Computed values

| Crystal | Space group | System | Theory | Remark | Result | observed |
|---|---|---|---|---|---|---|
| InAu5 | R32 | - | r²SCAN | - | average volume per atom 18.1 Å³/atom | - |
| Ni16Mn7Si6 | Fm-3m | - | r²SCAN+rVV10 | the magnetic order is undecided | magnetization M 1.07 Bohr magnetons per atom | - |
| Re3Pt | P63/mmc | - | r²SCAN | - | average volume per atom 14.7 Å³/atom | - |
| LiVCl3 | R3c | - | r²SCAN+U | - | maximum on-site magnetic moment 2.52 Bohr magnetons; magnetic polarization J 0.35 T; magnetic energy difference ΔE = E_other − EFM (lowest-energy other order) 2.1 meV per magnetic atom | - |
| ScCuS2 | Cm | no spin | r²SCAN | - | calculated energy band gap 0.90 eV | ScCuS2 (P3m1): band gap = 1.8 eV (optical absorption) |
| TiLi2K2S4 | P42/mcm | - | HSEsol | - | calculated energy band gap 3.23 eV | - |
| MnLiCl4 | Fdd2 | - | r²SCAN+U | - | maximum on-site magnetic moment 3.77 Bohr magnetons; magnetic polarization J 0.36 T; magnetic energy difference ΔE = E_other − EFM (lowest-energy other order) 5.3 meV per magnetic atom | - |
| Ba2LiSi3 | Fmmm | - | GGA-PBE | - | average volume per atom 27.0 Å³/atom | - |
| CaLa2S4 | Cmc21 | - | r²SCAN | - | average volume per atom 26.4 Å³/atom | - |
| AuInP2 | C2221 | - | r²SCAN | - | enthalpy of formation -0.17 eV per atom | - |
| La2BrCl2 | C2/m | - | r²SCAN | - | magnetization M 0.00 Bohr magnetons per atom | - |
| shandite-type Pb2Ni3Se2 | R-3m | - | r²SCAN | - | density 9.39 g/cm^3; energy relative to competing phases 115 meV/atom; E_coh 3.79 eV per atom; density of states at the Fermi level 0.49 per eV per atom | - |
| C4N2Cl6 | C2/m | - | r²SCAN+D4 | - | density 1.82 g/cm^3; energy relative to competing phases 139 meV/atom | - |
| holmium monosilicate | P21/c | - | HSE06 | 4f moments left out | magnetization M 0.00 Bohr magnetons per atom | - |
| AlCaSiF | P4/nmm | - | r²SCAN | - | density 2.68 g/cm^3; energy relative to competing phases 44 meV/atom; E_coh 4.58 eV per atom | - |
| cubic elpasolite LuNaRb2F6 | - | - | r²SCAN+rVV10 | - | average volume per atom 16.5 Å³/atom | - |